{"formula": "monoclinic silver iodide", "sg": "#7", "xc": "r2SCAN+D4", "average volume per atom [Å3/atom]": 33.7, "lab value": "AgI (P6mm): volume = 34.45 Å³/atom (diffraction)"}
{"formula": "tetragonal Cd2 In1 Li1 Te4", "sg": "#121", "xc": "r2SCAN+rVV10", "average volume per atom [Å3/atom]": 33.6}
{"formula": "trigonal Bi1 Cl1 F2", "sg": "#164", "xc": "DFT (r2SCAN)", "average volume per atom [Å3/atom]": 20.1}
{"formula": "beta-lithium aluminum hydride", "xc": "r2SCAN+rVV10", "average volume per atom [Å3/atom]": 8.8, "lab value": "LiAlH4 (P21/c): volume = 11.47 Å³/atom (diffraction)"}
{"formula": "orthorhombic Ba3 O7 Ti2", "sg": "#42", "xc": "DFT (r2SCAN)", "average volume per atom [Å3/atom]": 14.4}
{"formula": "rhombohedral Cl2 I1 Li1", "sg": "#166", "xc": "r2SCAN+D4", "average volume per atom [Å3/atom]": 26.8}
{"formula": "beta-Ag2Te", "sg": "P21/c", "xc": "r2SCAN+rVV10", "average volume per atom [Å3/atom]": 22.5, "lab value": "volume = 22.61 Å³/atom (diffraction)"}
{"formula": "monoclinic Li11 O8 P1", "sg": "#3", "xc": "DFT (r2SCAN)", "average volume per atom [Å3/atom]": 8.8}
{"formula": "cubic sodium thioarsenate", "sg": "#217", "xc": "DFT (r2SCAN)", "average volume per atom [Å3/atom]": 21.9}
{"formula": "SrThO2Te", "sg": "Cmcm", "xc": "hybrid DFT (HSE06)", "average volume per atom [Å3/atom]": 22.1}
{"formula": "tetragonal ordered Ge0.2Si0.8C", "sg": "#82", "xc": "DFT (r2SCAN)", "average volume per atom [Å3/atom]": 10.6}
{"formula": "trigonal Cl6 Ir1 Li1 Tl2", "sg": "#164", "xc": "r2SCAN+rVV10", "average volume per atom [Å3/atom]": 23.8}